Calculated properties

| crystal | space group | case | theory | calculated E_gap [eV] | lab value |
|---|---|---|---|---|---|
| AgAl3O5 | #12 | - | r2SCAN meta-GGA | 2.09 | - |
| Cs2Pb2O3 | I213 | - | HSE06 hybrid DFT | 2.46 | - |
| Al3C2 | #2 | nonmagnetic calculation | r2SCAN meta-GGA | 0.00 | - |
| RbLu(NO3)4 | #114 | - | HSE06 hybrid DFT | 5.84 | - |
| ordered Ge0.5Si0.5Se2 | #4 | - | r2SCAN+rVV10 | 1.88 | - |
| CoCO3F | #2 | - | r2SCAN+U+rVV10 | 1.88 | - |
| Sb2Se2S | #164 | - | G0W0 with spin-orbit coupling | 0.30 | Sb2Se2S (alloy, Pnma): band gap = 1.25 eV (nanostructure, optical absorption) |
| Pu5AgHg2 | #65 | - | r2SCAN meta-GGA | 0.00 | - |
| YCo2Cu3 | #65 | - | r2SCAN meta-GGA | 0.00 | - |
| CuS2 | #205 | - | HSE06 hybrid DFT | 0.00 | band gap = 0 eV (pyrite, a metal, no gap) |
| Hf(CO3)2 | #14 | - | r2SCAN+rVV10 | 4.14 | - |
| BiGaO3 | #54 | - | DD-r2SCANH with spin-orbit coupling | 3.61 | - |